Calculated properties

r2SCAN+D3(BJ) run on HfTaSnTe6 (space group P3m1), +3% uniaxial strain along [1-100] finished: lattice constant a = 4.011 Å, lattice constant c = 20.17 Å, crystallographic density D_x = 7.492 g cm⁻³, mean nearest-neighbour distance = 2.872 Å, minimum distance from Te to its nearest neighbors = 2.835 Å, distance from tellurium to the furthest atom in its first coordination sphere = 2.928 Å
r2SCAN0 run on CaMo2O4 (space group I41/amd, tetragonal) finished: largest single-site spin moment (m_max) = 2.306 μB
r²SCAN run on MnRhCoAl (space group F-43m) finished: net magnetization = 1.08 μB per atom
DFT-LDA run on C11H15CuCl2N2O2 (space group P1, triclinic), under 2 GPa pressure finished: calculated VBM–CBM gap = 0.54 eV
SCAN+rVV10 run on xenon (space group P63/mmc, hexagonal) finished: calculated VBM–CBM gap = 6.80 eV [lab value: Xe (Fm-3m): band gap 9.3 eV (exciton series limit in absorption and reflection)]
revTPSS run on Ga4NPSb2 (space group R3m, rhombohedral) (remark: doubtful: it includes the strain energy of another functional's geometry) finished: formation enthalpy = 0.07 eV atom⁻¹
r2SCAN+SOC run on Lu2Zn3Si (space group Fmmm, orthorhombic) (remark: doubtful: it includes the strain energy of another functional's geometry) finished: formation enthalpy = -0.52 eV atom⁻¹
OFR2 run on LaSb (space group P4/mmm) finished: formation enthalpy = -1.14 eV atom⁻¹ [lab value: LaSb (NaCl type, Fm-3m): formation enthalpy -70.8 kcal/mol]